We ran PET-OMAD-S (machine-learned potential) on rock-salt RbH and found that its VRH shear modulus G is 9.05 GPa, its polycrystalline Young's modulus (Hill) is 22.69 GPa, its elastic tensor component C11 is 30.86 GPa, its elastic tensor component C12 is 7.51 GPa, its elastic tensor component C44 is 7.63 GPa and its VRH Poisson's ratio is 0.253.

When ordered CuIn0.5Ga0.5O2 (space group P-3m1) is calculated with DFT (LDA), the cell volume per atom is 12.0 Å3/atom.

We ran revPBE on Ga2AlN3 (space group P3m1) (+1.6% uniaxial strain along [0001]) and found that its E(ε) − E(0) is 3.199 meV atom⁻¹ and its σ (uniaxial, tension positive) is 5.474 GPa.

When wurtzite CuCl (space group P63mc) (-1% uniaxial strain along [11-20]) is calculated with DFT-PBE, the E(ε) − E(0) is 0.199 meV atom⁻¹ and the σ (uniaxial, tension positive) is -0.277 GPa.

We ran HSE06@PBE on C5Si (space group P-3m1) and found that its calculated energy gap is 1.62 eV.

We ran DFT-PBE on Al2GeSiO7 (space group Cm) (remark: doubtful: it includes the strain energy of another functional's geometry) and found that its enthalpy of formation is -2.54 eV atom⁻¹.

We ran LDA (VWN) on LiIn3 (space group Pm-3m) (remark: doubtful) and found that its Fermi-surface average of v_F is 11.27 10⁵ m/s.

When ordered Sn0.5Ge0.5O2 (space group Pmn21) (+1.5% uniaxial strain along [100]) is calculated with HSEsol, the calculated minimum direct band gap is 2.278 eV.

We ran DFT (LDA) on Si2CGe (space group P3m1) (at 4 GPa) and found that its cell volume per atom is 13.5 Å3/atom.

We ran HSE06@PBE on Tl2TeI6 (space group Fm-3m) and found that its calculated minimum direct band gap is 2.080 eV. In the lab, Tl2TeI6 (P21/c) shows an optical gap of 1.47 eV (optical).

When FeNiB2 (space group Amm2) is calculated with DFT-PBE, the density of states within about 0.2 eV of the Fermi energy is 0.427 states/eV per atom, the Fermi-surface average of v_F is 3.194 10⁵ m/s, the spin polarization ratio near the Fermi energy is 8.55 % and the largest atomic spin magnetic moment is 1.014 Bohr magnetons.

When PbGe9 (space group Imm2) is calculated with GFN1-xTB (tight binding), the incompressibility is 65 GPa.

We ran PET-OMat-S (machine-learned potential) on Pt4Bi7Sb (space group R3) (-0.8% biaxial strain in the (0001) plane) and found that its cell volume per atom is 26.0 Å3/atom.

When NiAs-type TiTe (space group P63/mmc) is calculated with rVV10 (remark: doubtful: it includes the strain energy of another functional's geometry), the enthalpy of formation is -0.44 eV atom⁻¹.

When ordered Si1.5Ge0.5C (space group P3m1) is calculated with GFN1-xTB (tight binding) (remark: doubtful: the average over energy may be far from the value at the Fermi level itself, and can even change the other way), the density of states within about 0.4 eV of the Fermi energy is 0.289 states/eV per atom.

We ran WC on ordered Hg0.5Zn0.5S0.5Se0.5 (space group Pmm2) (remark: doubtful: the gap is so narrow that the bands may be crossed or inverted) and found that its calculated energy gap is 0.04 eV.